Calculations on HfSiO₄ (#186) with DFT (PBEsol) yield a volume of 23 Å³/atom. Experiment gives HfSiO4 (I41/amd) a volume of 10.73 Å³/atom (diffraction).